{"formula": "cubic Li3PS4", "sg": "P-43m", "xc": "MVS", "calculated minimum direct energy gap [eV]": 3.932}
{"formula": "trigonal Ge2S10Sn3", "sg": "P-3m1", "case": "-0.8% biaxial strain parallel to (0001)", "xc": "rVV10", "calculated minimum direct energy gap [eV]": 0.926}
{"formula": "cubic TeZn", "case": "ε_[001] = -1.2%, uniaxial", "measured": "unstrained TeZn (F-43m): band gap = 2.2 eV (approximate)", "xc": "HSE06", "calculated minimum direct energy gap [eV]": 2.211}
{"formula": "LiGaSe2", "sg": "P-4m2", "case": "on the lattice of LiGaS2", "measured": "unstrained LiGaSe2 (Pna21): band gap = 3.13 eV (295 K, optical transmittance)", "xc": "LDA", "calculated minimum direct energy gap [eV]": 1.662}
{"formula": "orthorhombic Cl3F", "sg": "Cmc2_1", "xc": "PBEsol+D3(BJ)", "calculated minimum direct energy gap [eV]": 2.148}
{"formula": "hexagonal CdSSeZn", "sg": "P-6m2", "measured": "Cd0.5Zn0.5S0.5Se0.5 (wurtzite, P63mc): band gap = 2.43 eV (film, 300 K, optical transmission)", "xc": "r2SCAN", "calculated minimum direct energy gap [eV]": 1.039}
{"formula": "RaP2O6", "sg": "P-31m", "case": "on the lattice of RaAs2O6", "xc": "HSE06", "calculated minimum direct energy gap [eV]": 5.414}
{"formula": "rhombohedral CdMg2Se5Zn2", "sg": "R3m", "xc": "HSE06", "calculated minimum direct energy gap [eV]": 2.185}
{"formula": "hexagonal AlGaSe2", "sg": "P-6m2", "case": "in the unit cell of GaAlTe2", "xc": "r²SCAN+D3(BJ)", "calculated minimum direct energy gap [eV]": 0.594}
{"formula": "tetragonal BeS", "sg": "P4_2/mnm", "case": "biaxially strained by +4.5% in the (001) plane, cell otherwise fixed", "xc": "HSE06", "calculated minimum direct energy gap [eV]": 5.230}
{"formula": "orthorhombic Al3AsGaSb3", "sg": "Pmm2", "case": "-0.75% biaxial strain parallel to (100)", "xc": "HSE06", "calculated minimum direct energy gap [eV]": 1.254, "ΔE vs. the undeformed cell [meV per atom]": 1.247, "mean in-plane stress σ∥ (positive = tensile) [GPa]": -0.970}
{"formula": "orthorhombic Cd2MgTe6Zn3", "sg": "Pmm2", "xc": "GLLB-SC", "calculated minimum direct energy gap [eV]": 1.869}
{"formula": "RbAgNa2SeS", "sg": "Imm2", "xc": "r2SCAN", "calculated minimum direct energy gap [eV]": 1.036}
{"formula": "BeZn4S3Se2", "sg": "R3m", "xc": "DSH", "calculated minimum direct energy gap [eV]": 3.345}
{"formula": "MgNb2S6", "sg": "C2/m", "case": "on the lattice of MgV2S6", "xc": "HSE06", "calculated minimum direct energy gap [eV]": 2.121}
{"formula": "tetragonal Al2CuLiTe4", "sg": "I-4", "xc": "HSE06", "calculated minimum direct energy gap [eV]": 2.571}